DFT results

C22H14N2 (space group #14), under 3 GPa pressure by BEEF-vdW -> volume 8.6 Å³/atom; vs measured: C22H14N2 (P21/c) at ambient pressure: volume 9.59 Å³/atom (293 K, diffraction)
ScNbN2 (space group P-6m2) by r²SCAN -> density 6.277 g/cm³, mean distance to the nearest neighbour 2.202 Å, lattice constant a 3.093 Å, lattice constant c 21.19 Å
MgCoPI (space group Pmm2) by GGA-PBEsol (remark: doubtful: it relaxed to a cell whose proportions differ from the given one's by over 8%) -> formation energy -0.17 eV/atom
Pt3SiGe4 (space group #6) by LDA (remark: doubtful: it includes the strain energy of another functional's geometry) -> formation energy -0.29 eV/atom
brookite TiO2 (space group Pbca), +3.6% shear strain between [001] and [100] by HSE -> computed smallest direct gap 3.798 eV; vs measured: unstrained TiO2 (brookite, Pbca): band gap 3.2 eV
TaIrO4 (space group Pmn21) by GGA-PBEsol -> formation energy -1.84 eV/atom
C4H6N4O3Se2 (space group #2), under 1 GPa pressure by HSE06+D3 -> computed band gap 4.22 eV
Nd3GeN (space group #221) by PET-OMat-S (machine-learned potential) -> formation energy -0.88 eV/atom
Ba2CuP2 (space group Cmc21), +4.5% shear strain between [100] and [001] by r²SCAN -> computed band gap 0.00 eV
HfWTi3C5 (space group R3m), at 6 GPa by MS0 -> density of states within about 0.2 eV of the Fermi level 0.200 states/eV per atom
C8H8O2Te2 (space group #2) by rVV10 -> formation energy -0.14 eV/atom
SnAsSe (space group #52) by r²SCAN+rVV10 -> formation energy -0.24 eV/atom
Fe4PtAl5 (space group #123) by WC (remark: doubtful: it includes the strain energy of another functional's geometry) -> formation energy -0.49 eV/atom
La2Al2Pb3Ge (space group #156), +1.6% [11-20] uniaxial strain, lateral dimensions fixed by GGA-PBEsol -> density of states within about 0.2 eV of the Fermi level 0.555 states/eV per atom, energy relative to the unstrained cell 1.672 meV/atom, uniaxial stress, positive in tension 1.239 GPa
Zr2Ta2NbCo (space group #12), +2% [001] uniaxial strain by GGA-PBEsol -> volume 18.3 Å³/atom
α-Ga4GeO8 by r²SCAN -> lattice constant a 12.25 Å, lattice constant b 3.012 Å, lattice constant c 9.419 Å, density 5.602 g/cm³, mean distance to the nearest neighbour 1.855 Å, β of the conventional cell 125.1 °; vs measured: a = 12.169, b = 3.005, c = 9.414 Å (diffraction, on the paper's own axes)
V2Ni3 (space group Cmcm) by r²SCAN -> net magnetic moment 0.40 μB/atom
HfIr (space group Pm-3m), on the lattice of TiIr by HSE -> density of states within about 0.2 eV of the Fermi level 0.504 states/eV per atom, mean Fermi velocity 10.08 10⁵ m/s
thionyl chloride (SOCl2) (space group #14) by N12 -> computed smallest direct gap 3.846 eV
RbCrF3 (space group #12) by ωB97X -> largest spin moment on one atom 3.684 μB
IrCuO4 (space group Cmmm) by GGA-PBEsol -> net magnetic moment 0.08 μB/atom
Pb4CdS2Se3 (space group #160), under 8 GPa pressure by r²SCAN -> volume 24.1 Å³/atom
Na2InBiI6 (space group #146), +1% biaxial strain in (0001), no Poisson relaxation by HSE -> computed band gap 2.32 eV
Zr2VCo2Cu (space group P1) by r²SCAN+rVV10 -> computed band gap 0.00 eV
Mo3Co3Cu (space group R3m), at 8 GPa by EAM (force field) -> volume 13.1 Å³/atom
TiPt2Al (space group P4/mmm) by r²SCAN -> bulk modulus 207 GPa
TiGe3 (space group #63) by r²SCAN -> elastic Debye temperature 409.6 K
Sr3MgFe2O9 (space group P3m1) by HSE (remark: doubtful: two programs disagree under PBEsol) -> computed band gap 1.24 eV
RuPt6Ni (space group #123) by r²SCAN -> elastic constant C13 194.5 GPa, elastic constant C33 338.5 GPa, elastic constant C44 103.4 GPa, largest spin moment on one atom 1.970 μB, Poisson's ratio (Hill average) 0.335, longitudinal speed of sound in a polycrystal 4.375 km/s
CdAlF5 (space group #71) by PET-MAD-S 1.6 (machine-learned potential) -> formation energy -3.27 eV/atom
Pt3Pd2In (space group #70), -3% (001) biaxial strain by vdW-DF2 -> density of states within about 0.4 eV of the Fermi level 0.823 states/eV per atom
NbIrSi (space group #62) by HSE -> volume 14.6 Å³/atom; vs measured: volume 14.76 Å³/atom (diffraction)